{"compound": "MnBaF6", "space_group": "R-3m, #166", "method": "r²SCAN+U", "ΔEf [eV per atom]": -3.3}
{"compound": "stillwellite-type BaBAsO5", "method": "DFT (r2SCAN)", "mass density [g/cm³]": 4.57, "energy relative to the most stable decomposition products [meV/atom]": -22, "atomisation energy per atom [eV per atom]": 5.56}
{"compound": "tellurantimony (antimony(III) telluride)", "method": "the RPA on the volume (on r²SCAN's orbitals)", "equilibrium volume V0 within the random phase approximation (RPA) [Å3/atom]": 32.28, "experiment": "volume = 31.24 Å³/atom (diffraction)"}
{"compound": "potassium superoxide", "space_group": "C2/c, #15", "method": "DFT (r2SCAN)", "ΔEf [eV per atom]": -0.9, "experiment": "KO2 (tetragonal, I4/mmm): formation enthalpy = -284.5 kJ/mol (298 K)"}